DFT results

GGA-PBEsol gives a neutral Y vacancy in YSc (P-6m2, No. 187) (under -2.4% of biaxial strain in the (0001) plane, 36-atom cell, Y-rich) a formation energy of 1.71 eV.
PBE+D3(BJ) predicts that an isolated sheet of ZrSn₃Se₈ (P-3m1, No. 164) (2 layers) has an electron affinity of 5.69 eV.
GGA-PBE predicts that an isolated sheet of WMoTe₄ (Cm, No. 8) (1 layer) has a calculated band gap of 1.08 eV.
PBE0@PBE predicts that the (010) surface plane of MgZn₃O₄ (Cm, No. 8) (6.5 Å film) has a calculated band gap of 4.33 eV. In experiments on MgZn3O4 (alloy, P63mc), the band gap is 3.83 eV (film, optical absorption).
GGA-PBEsol gives a neutral Si vacancy (site 2 of 4) in SnSi₄C₅ (P3m1, No. 156) (40-atom cell, from the pure elements) a formation energy of 6.95 eV.
GGA-PBEsol predicts that LiGaS2 (I-42d) has a lattice constant a of 5.591 Å, a density of 2.909 g/cm³ and a mean distance from Li to its 4 nearest neighbours of 2.420 Å. In the lab, LiGaS2 (Pna21) shows a density of 2.94 g/cm³ (calculated X-ray density).
GFN1-xTB (tight binding) predicts that a neutral Ge vacancy (site 2 of 3) in Si₂CGe (P3m1, No. 156) (36-atom cell) has a density of states within about 0.4 eV of the Fermi level of 0.159 states/eV per atom.
GGA-PBE gives the (110) surface plane of Ti₂N₂O (Cmc2₁, No. 36) (10.3 Å film) (remark: doubtful: it includes the strain energy of another functional's geometry) a surface energy of 1.13 J/m².
r²SCAN predicts that the (11-20) surface plane of SiSn (P6₃mc, No. 186) (6.3 Å film, hydrogen-capped) has a distance between the film's outermost nuclei other than H of 4.183 Å and a shortest distance between two atoms other than H of 2.586 Å.
LDA gives a neutral C interstitial in IrRh2Al3 (Cmmm) (24-atom cell) (remark: doubtful) a density of states within about 0.4 eV of the Fermi level of 0.386 states/eV per atom.
r²SCAN gives the (100) surface plane of TiSiO₄ (Cmmm, No. 65) (6.3 Å film) a surface energy of 0.61 J/m².
GGA-PBE gives the (100) surface plane of orthorhombic ZnGeN₂ (Pna2₁, No. 33) (13.8 Å film) a calculated band gap of 0.99 eV. Experiment gives bulk ZnGeN2 (Pna21) a band gap of 3.2 eV (powder, diffuse reflectance at room temperature).
GGA-PBEsol gives YThP₄ (Pmn2₁, No. 31) a density of 6.257 g/cm³, a mean distance to the nearest neighbour of 2.689 Å, a lattice constant a of 3.708 Å, a lattice constant b of 6.723 Å, a lattice constant c of 9.471 Å and a mean distance from Th to its 9 nearest neighbours of 2.940 Å.
GGA-PBEsol gives an isolated sheet of Al₃InGa₂TeSe₅ (remark: doubtful) an ionization potential of 5.84 eV.
SevenNet-l3i5 (machine-learned potential) gives the (11-20) surface plane of Cr₃Te₂Se (P-6m2, No. 187) (3.8 Å film) a surface energy of 0.26 J/m².
GGA-PBE gives Al substituting for Zn in CdZnTe2 (P3m1) (1 in 9) (remark: doubtful) a net spin moment of the cell of 0.231 μB and a largest spin moment on one atom of 0.023 μB.